When hexagonal MoAlB4 [P6/mmm] is calculated with OFR2, the electronic DOS in a window of about ±0.2 eV centered on the Fermi energy is 0.388 states/eV per atom.
When SrPtGe3 [I4mm] (+3.6% uniaxial strain along [001]) is calculated with r²SCAN, the lowest ω_opt(Γ) (< 0 if imaginary) is 91.06 cm-1.
We ran MACE-MPA-0 (machine-learned potential) on tetragonal Nb2RuNiSn2 [I-42d] (remark: without LO-TO splitting) and found that its top zone-centre optical mode is 238 cm-1.
When Ru3As2P10 [P1] is calculated with GGA-PBEsol, the average electron effective mass is 0.44 mₑ.
We ran HSE on rock salt SnSe [Fm-3m] (under uniaxial strain of -4.5% in the [111] direction) and found that its E(ε) − E(0) is 8.419 meV/atom and its σ (uniaxial, tension positive) is -2.137 GPa.
We ran DSH on tetragonal AgAl3Bi2Te2 [P-4m2] and found that its calculated minimum direct band gap is 0.768 eV.
We ran HSEsol on NiAu [P4/nmm] (at 8 GPa) (remark: doubtful: the run may have ended in a false, metastable or unconverged electronic or spin state) and found that its lowest ω_opt(Γ) (< 0 if imaginary) is 50.57 cm-1.
We ran r²SCAN on beta-Ga2Se3 [Cc] (+4.5% (010) biaxial strain) and found that its static k value is 11.
We ran MACE-MPA-0 (machine-learned potential) on Na2LaO6I [R-3] and found that its lowest ω_opt(Γ) (< 0 if imaginary) is 101.5 cm-1.
As measured, RuAl2 (Fddd) has a band gap of 0.3 eV (polycrystal, 95% dense, Arrhenius fit of resistivity above 500 K). When orthorhombic RuAl2 [Fddd] is calculated with GW (G0W0 from HSE06), the calculated Eg is 1.1 eV.
We ran r²SCAN on monoclinic BaW2Se6 [C2/m] (remark: without LO-TO splitting) and found that its top zone-centre optical mode is 284 cm-1.
We ran HSE on tetragonal Ba2Sr2Mg4Si3Ge [I4mm] and found that its calculated Eg is 0.0 eV.